With the study of doping limits (r2SCAN+rVV10, against HSE06's band edges), we obtain for Ba2Ca2As2O in I4/mmm a n-type doping limit below the conduction-band bottom of -1.40 eV, a p-type doping limit above the valence-band top of -0.58 eV and a lower doping limit of -1.40 eV. Calculations on GdNi in Cmcm with r²SCAN yield a formation energy of -0.3 eV per atom. Experiment gives it a formation enthalpy of -60 kJ/mol (by direct synthesis calorimetry).